RuKO3 (P21/c) by HSE06 → minimum nearest-neighbour distance 1.713 Å
pseudobrookite-type iron dititanate, F atom occupying an O lattice site (F_O) (next to 1 Fe and 3 Ti), 1 in 30 by r2SCAN+rVV10 → net spin magnetic moment per cell 25 μB, highest spin magnetic moment among all atomic sites 3.542 μB
Rh2BaGe2 (I4/mmm) by r2SCAN+SOC → N(E) within ~0.2 eV of E_F 0.247 states/eV per atom
Ni7Zr2 (C2/m) by SOGGA → N(E) within ~0.2 eV of E_F 0.876 states/eV per atom
SrGd2Al2O7 (I4/mmm), neutral O vacancy (site 1 of 3), 48-atom cell by PBEsol → avg. 1NN radial relaxation around the defect (+ outward, − inward) 0.162 Å, maximum host-atom displacement Δr_max 0.162 Å
RhHfAs, film, in (10-10) orientation,, about 11 Å thick (on the ordered crystal's own axes), with Cr for the outermost Hf by HSE06 → magnetic moment 0.37 μB per atom
Sn5Ge3Si4 (Pm), P atom occupying a Sn lattice site (P_Sn) (site 5 of 5), 1 in 10 by PET-OMAD-S (machine-learned potential) → energy of substitution 0.04 eV
L12 Mn3Ge (Pm-3m), Cu substituting for Ge, 1 in 8 by LDA → N(E) within ~0.4 eV of E_F 1.614 states/eV per atom, spin polarization around the Fermi energy 8.56 %, net spin magnetic moment per cell 50.65 μB, highest spin magnetic moment among all atomic sites 2.095 μB
RuLaSi2(010) surface (P21/m), 10.2 Å film by rev-vdW-DF2 → N(E) within ~0.2 eV of E_F 0.500 states/eV per atom
CrZrB (P4/nmm), neutral Cr vacancy (V_Cr), 24-atom cell by r²SCAN → N(E) within ~0.4 eV of E_F 0.758 states/eV per atom
Mn2HfMg3N6 (C2/m) by SevenNet-l3i5 (machine-learned potential) (remark: not the ground state) → elastic-constant Debye temperature T_D 605.3 K
AgCsSe4(100) surface (P212121), 8.6 Å film by HSE06 → calculated minimum direct energy gap 0.929 eV [experiment: bulk AgCsSe4 (P212121): band gap 1.63 eV (optical diffuse reflectance)]
CoZr2S4(010) surface (Cm), 3.6 Å film by r²SCAN → VBM depth below vacuum 5.19 eV
Sn4ZnPd3La2 (C222), Ge atom occupying a Sn lattice site (Ge_Sn) (site 1 of 3), 1 in 12 by HSE06 → energy of substitution 0.19 eV
GaCo2Nb2As (I-42d) by HSE06 → mass per unit volume 8.318 g/cm3, mean NN distance 2.423 Å, unit-cell edge length a 5.630 Å, unit-cell edge length c 11.29 Å, average distance between As and its 4 nearest neighbours 2.402 Å
TaRu3IrCo3 (P-4m2) by LDA → N(E) within ~0.4 eV of E_F 1.196 states/eV per atom
Pb2CaO2Cl2, In atom occupying a Pb lattice site (In_Pb) in a sheet, 1 in 10 by HSE06 → calculated largest gap near E_F 1.884 eV, calculated energy gap between occupied and unoccupied states 1.884 eV, net spin magnetic moment per cell 1 μB
GaCu2PtSc4(10-10) surface (R-3m), 4.0 Å film by HSE06 → calculated band gap E_g 0.00 eV
Bi2ZrHf3P2(11-20) surface (P3m1), 7.6 Å film by PBEsol → WF 4.10 eV
Ga5AlP5Sb (Pmm2) by PBEsol+D3 → enthalpy of formation -0.32 eV atom⁻¹
Pd4Ge(100) surface (Cmmm), 4.0 Å film by r²SCAN → calculated band gap E_g 0.00 eV
ScBiO4 (Cmmm), Cd substituting for Sc, 1 in 4 by r2SCAN+rVV10 → energy of substitution 8.68 eV
NbTaHf2C4 (R-3m) by r²SCAN (remark: doubtful: the average over energy may be far from the value at the Fermi level itself, and can even change the other way) → N(E) within ~0.4 eV of E_F 0.272 states/eV per atom
GaZnAu4Sc2(11-20) surface (R-3m), 4.6 Å film by HISS → N(E) within ~0.2 eV of E_F 0.455 states/eV per atom
Ga2In2SSe3 (P3m1), Mn atom occupying an In lattice site (Mn_In) (next to 1 In and 3 S), 1 in 8 by r2SCAN+D3(BJ) → unit-cell edge length a 3.854 Å, unit-cell edge length c 16.20 Å, mean dopant–neighbour distance over the 4 closest atoms 2.460 Å, volume change per atom -1.177 %
Au12Ag3Zn (P4/mmm), neutral Au vacancy (site 1 of 5), 32-atom cell by r²SCAN → avg. 1NN radial relaxation around the defect (+ outward, − inward) -0.033 Å, maximum host-atom displacement Δr_max 0.051 Å
AlGa2B5N8 (R3m), As atom occupying a N lattice site (As_N) (site 7 of 8), 12.5% As by r2SCAN+D3(BJ) → calculated energy gap between occupied and unoccupied states 0.000 eV
RhAsS(100) surface (Pmn21), 9.1 Å film by r2SCAN+SOC → WF 5.11 eV
YInBi2 (P4/mmm), (110) surface, 5.9 Å film by HSE06 → calculated band gap E_g 0.00 eV
Li2KCs3Sb2 (Pm) by r2SCANh (remark: doubtful: it includes the strain energy of another functional's geometry) → E_mix (ref. K2LiSb and Cs2LiSb, both Cmcm) 10.06 meV per atom
Ba6RuPtPd8Au8 (P2) by PET-OMat-S (machine-learned potential) → compression modulus 80 GPa
Hf2STe3 (C2/m), sheet, 2 layers by r2SCAN+D3(BJ) → N(E) within ~0.2 eV of E_F 0.135 states/eV per atom